Calculated properties

According to r2SCAN+D3(BJ)-ATM, hexagonal MoWS2Se2 (space group P-6m2) (remark: without LO-TO splitting) has a highest optical phonon frequency at Γ of 429 cm⁻¹. At the PET-OMAD-S (machine-learned potential) level, AlGa3P4 (space group P-43m) (+3% biaxial strain in the (001) plane, other dimensions held) (remark: without LO-TO splitting) shows a highest optical phonon frequency at Γ of 387 cm⁻¹. According to PBE+D3(BJ), hexagonal InTe (space group P6_3/mmc) (remark: without LO-TO splitting) has a highest optical phonon frequency at Γ of 202 cm⁻¹. According to r2SCAN, tetragonal CdKSb (space group P4/nmm) (-1.5% uniaxial strain along [110]) (remark: without LO-TO splitting) has a highest optical phonon frequency at Γ of 146 cm⁻¹. According to PBE, tetragonal Al2Ga3InN6 (space group P-4m2) (remark: without LO-TO splitting) has a highest optical phonon frequency at Γ of 750 cm⁻¹. According to PET-OMat-S (machine-learned potential), MnFe2Pd3Ni6 (space group Pmm2) (remark: without LO-TO splitting) has a highest optical phonon frequency at Γ of 254 cm⁻¹. According to PBE, SrGaGeH (space group P3m1) (-2% biaxial strain in the (10-10) plane) (remark: without LO-TO splitting) has a highest optical phonon frequency at Γ of 1120 cm⁻¹. At the MACE-MPA-0 (machine-learned potential) level, tetragonal TiPbAg2O4 (space group I-4m2) (remark: without LO-TO splitting) shows a highest optical phonon frequency at Γ of 555 cm⁻¹. According to PBE, orthorhombic PtNa2O2 (space group Immm) (+1.5% uniaxial strain along [001]) (remark: without LO-TO splitting) has a highest optical phonon frequency at Γ of 524 cm⁻¹. At the MACE-MPA-0 (machine-learned potential) level, rhombohedral Cr7Ta6 (space group R-3m) (remark: without LO-TO splitting) shows a highest optical phonon frequency at Γ of 282 cm⁻¹. According to PET-OMAD-S (machine-learned potential), trigonal Cu2Au (space group P-3m1) (-2% uniaxial strain along [0001]) (remark: without LO-TO splitting) has a highest optical phonon frequency at Γ of 248 cm⁻¹. At the SevenNet-l3i5 (machine-learned potential) level, hexagonal NbAl2 (space group P6/mmm) (remark: without LO-TO splitting) shows a highest optical phonon frequency at Γ of 380 cm⁻¹. At the Stillinger-Weber (force field) level, CdHgZn2S4 (space group P3m1) (-1.2% biaxial strain in the (0001) plane) (remark: without LO-TO splitting) shows a highest optical phonon frequency at Γ of 454 cm⁻¹. At the PBE level, cubic SrF2 (space group Fm-3m) (remark: without LO-TO splitting) shows a highest optical phonon frequency at Γ of 271 cm⁻¹. In experiments on it, the highest zone-centre phonon is 383 cm⁻¹ (fluorite, 300 K). According to MACE-MPA-0 (machine-learned potential), tetragonal RuNi (space group P4/mmm) (remark: without LO-TO splitting) has a highest optical phonon frequency at Γ of 169 cm⁻¹. At the LDA level, Mn2PtNi (space group Pmmm) (+1.5% biaxial strain in the (001) plane) (remark: doubtful; without LO-TO splitting) shows a highest optical phonon frequency at Γ of 297 cm⁻¹. At the AM05 level, tetragonal ScMgKN2 (space group P-4m2) (+1.6% uniaxial strain along [001]) (remark: without LO-TO splitting) shows a highest optical phonon frequency at Γ of 505 cm⁻¹. At the MACE-MPA-0 (machine-learned potential) level, tetragonal Sn2CaPbO6 (space group P4/mmm) (remark: without LO-TO splitting) shows a highest optical phonon frequency at Γ of 752 cm⁻¹. At the PET-MAD-S 1.6+D3(BJ) (machine-learned potential) level, ferroelectric TaLiO3 (-1.5% uniaxial strain along [11-20]) (remark: without LO-TO splitting) shows a highest optical phonon frequency at Γ of 916 cm⁻¹. According to PBE, cubic diamond (C) (at 2 GPa) (remark: without LO-TO splitting) has a highest optical phonon frequency at Γ of 1297 cm⁻¹. In experiments on C (diamond, Fd-3m) at ambient pressure, the highest zone-centre phonon is 1332 cm⁻¹ (single crystal, Raman). At the PET-OMat-S (machine-learned potential) level, rhombohedral LaAs2FeO6 (space group R3m) (remark: without LO-TO splitting) shows a highest optical phonon frequency at Γ of 741 cm⁻¹. According to PBE, cubic PbBaSO6 (space group F-43m) (remark: without LO-TO splitting) has a highest optical phonon frequency at Γ of 723 cm⁻¹. At the PBE level, B1 ZrN (remark: without LO-TO splitting) shows a highest optical phonon frequency at Γ of 477 cm⁻¹. At the PBEsol level, cubic ordered Ga0.75Al0.25N (space group P-43m) (remark: without LO-TO splitting) shows a highest optical phonon frequency at Γ of 693 cm⁻¹. At the PBEsol level, orthorhombic ordered Ga0.5Al0.5N (space group Pmc2_1) (remark: without LO-TO splitting) shows a highest optical phonon frequency at Γ of 711 cm⁻¹. At the r2SCAN level, NiAs-type MgTe (space group P6_3/mmc) (remark: without LO-TO splitting) shows a highest optical phonon frequency at Γ of 307 cm⁻¹. According to PET-OMat-S (machine-learned potential), trigonal PdCs2C2 (space group P-3m1) (remark: without LO-TO splitting) has a highest optical phonon frequency at Γ of 1829 cm⁻¹. As measured, it has a highest zone-centre phonon of 1841 cm⁻¹ (powder, Raman). According to PET-OMat-S (machine-learned potential), wurtzite InSb (space group P63mc) (+2.4% uniaxial strain along [11-20]) (remark: without LO-TO splitting) has a highest optical phonon frequency at Γ of 162 cm⁻¹. In the lab, unstrained InSb (zincblende, F-43m) shows a highest zone-centre phonon of 179.6 cm⁻¹ (300 K, polarized micro-Raman). At the PBEsol level, orthorhombic In2ScYN4 (space group Pmmm) (+3% uniaxial strain along [001]) (remark: without LO-TO splitting) shows a highest optical phonon frequency at Γ of 536 cm⁻¹. According to GFN1-xTB (tight binding), hexagonal-diamond Ge (-1.5% uniaxial strain along [11-20]) (remark: without LO-TO splitting) has a highest optical phonon frequency at Γ of 237 cm⁻¹. Experimentally, unstrained Ge (4-layer polytype, P63/mmc) has a highest zone-centre phonon of 299 cm⁻¹ (powder, Raman). At the PBEsol level, rhombohedral BiSb (space group R3m) (+3% uniaxial strain along [0001]) (remark: without LO-TO splitting) shows a highest optical phonon frequency at Γ of 128 cm⁻¹. According to PET-MAD-S 1.6 (machine-learned potential), trigonal HfGe (space group P-3m1) (remark: without LO-TO splitting) has a highest optical phonon frequency at Γ of 236 cm⁻¹.